* RePdAgIn in F$\bar{4}$3m, no. 216, at 4 GPa: GGA-PBEsol (remark: doubtful) largest on-site spin moment 1.492 μB
* LiV$_4$Fe$_3$O$_{12}$ in R$\bar{3}$, no. 148: PBE+U largest on-site spin moment 3.700 μB
* hexagonal BaVSe3 in P63/mmc, +2% biaxial strain in the (0001) plane, other dimensions held: GGA-PBE (remark: doubtful: the k-mesh, or the interpolation on it, may be too coarse) largest on-site spin moment 1.014 μB
* AgNiZr2F11 in C2/m: r²SCAN largest on-site spin moment 1.800 μB
* Bi$_2$FeAlSe$_6$ in R3, no. 146: BLYP largest on-site spin moment 3.391 μB
* Mn4Al11 in P-1, +3.6% biaxial strain in the (100) plane: GGA-PBE largest on-site spin moment 1.905 μB, ΔE vs. the undeformed cell 24.35 meV per atom, half-trace of the in-plane stress tensor (compression negative) 7.136 GPa
* IrCuF$_8$ in Imm2, no. 44, -1.5% uniaxial strain parallel to [100]: GGA-PBEsol largest on-site spin moment 1.225 μB, ΔE vs. the undeformed cell 1.248 meV per atom, stress along the uniaxial loading direction (positive for tension) -1.615 GPa
* Hf$_2$Co$_3$Al in P6$_3$/mmc, no. 194: GGA-PBE largest on-site spin moment 0.000 μB
* V$_{17}$Au$_3$Sn$_6$ in P31m, no. 157: GGA-PBE largest on-site spin moment 0.620 μB
* Cs$_4$MnNi$_3$F$_{12}$ in R$\bar{3}$m, no. 166: PBE+U largest on-site spin moment 4.670 μB
* LiMn$_3$O$_4$ in C2/m, no. 12: PBE+U largest on-site spin moment 4.560 μB
* LiCaVO$_4$ in Cmcm, no. 63: PBE+U largest on-site spin moment 0.000 μB
* VCo$_2$Ni in R$\bar{3}$m, no. 166: GGA-PBE largest on-site spin moment 0.410 μB
* manganese titanate-II: r²SCAN largest on-site spin moment 4.366 μB; vs measured: ordered moment 3.9 μB (for Mn, 2 K, neutron diffraction)
* Be$_5$CoO$_6$ in Cm, no. 8: r²SCAN (remark: not the ground state) largest on-site spin moment 2.319 μB
* cubic LaFeO3 in Pm-3m: HSEsol largest on-site spin moment 4.248 μB; vs measured: LaFeO3 (Pnma): ordered moment 4.4 μB (for Fe, 110 K, neutron powder diffraction)
* Ba$_2$CoCuO$_6$ in P$\bar{3}$m1, no. 164, -1.5% uniaxial strain parallel to [0001]: GGA-PBEsol (remark: doubtful) largest on-site spin moment 0.690 μB, ΔE vs. the undeformed cell -1.455 meV per atom, stress along the uniaxial loading direction (positive for tension) -3.893 GPa
* ZnFeAlO4 in Imma: r²SCAN largest on-site spin moment 4.140 μB
* VFeP$_2$S$_6$ in C2, no. 5, (001) biaxial strain, ε = +2%: HSE largest on-site spin moment 3.491 μB
* SrGeCrNbO$_6$ in F$\bar{4}$3m, no. 216: GGA-PBEsol largest on-site spin moment 2.505 μB
* CdCl2-type nickel chloride, (0001) biaxial strain, ε$_∥$ = +2%, ε$_⊥$ = 0: HSE largest on-site spin moment 1.647 μB; vs measured: unstrained NiCl2 (CdCl2 type, R-3m): ordered moment 2.11 μB (for Ni)
* InZnVO$_4$ in P222$_1$, no. 17: r²SCAN largest on-site spin moment 1.840 μB
* Sc$_3$NiSi$_3$ in C2/m, no. 12: GGA-PBE largest on-site spin moment 0.000 μB
* Mn$_3$CuIn$_{10}$ in P6$_3$/mmc, no. 194: GGA-PBE largest on-site spin moment 3.410 μB
* Pb4FeRuTa2O12 in I4/mmm: HSE largest on-site spin moment 3.976 μB
* gadolinium stannate (Gd$_2$Sn$_2$O$_7$) in Fd$\bar{3}$m, no. 227: GGA-PBE largest on-site spin moment 6.776 μB; vs measured: ordered moment 6 μB (pyrochlore, for Gd, 0.1 K, powder neutron diffraction)
* Mn$_2$SeTe in P2/m, no. 10, +1.5% uniaxial strain parallel to [001]: r²SCAN largest on-site spin moment 4.389 μB, ΔE vs. the undeformed cell 1.573 meV per atom, stress along the uniaxial loading direction (positive for tension) 1.452 GPa
* vanadium disulfide (VS$_2$) in Pa$\bar{3}$, no. 205, (001) biaxial strain, ε = +1%: GGA-PBEsol largest on-site spin moment 1.425 μB, ΔE vs. the undeformed cell 2.201 meV per atom, half-trace of the in-plane stress tensor (compression negative) 2.359 GPa
* AgFeAlF$_6$ in P4$_2$nm, no. 102: PBE+U largest on-site spin moment 3.800 μB
* Lu2MnS4 in Fd-3m, +1% uniaxial strain along [110]: GGA-PBEsol largest on-site spin moment 4.222 μB, ΔE vs. the undeformed cell 0.469 meV per atom, stress along the uniaxial loading direction (positive for tension) 0.720 GPa
* α-bismuth ferrite, (0001) biaxial strain, ε = +1.2%: GGA-PBE largest on-site spin moment 3.656 μB; vs measured: unstrained BiFeO3 (rhombohedrally distorted perovskite, R3c): ordered moment 4.11 μB (single crystal, for Fe)
* rhombohedral chromium(III) selenide, (0001) biaxial strain, ε$_∥$ = +2.4%, ε$_⊥$ = 0: WC largest on-site spin moment 3.356 μB; vs measured: unstrained Cr2Se3 (R-3): ordered moment 2.6 μB (for Cr, 6.5 K, quoted from the magnetic structure study of Adachi et al.)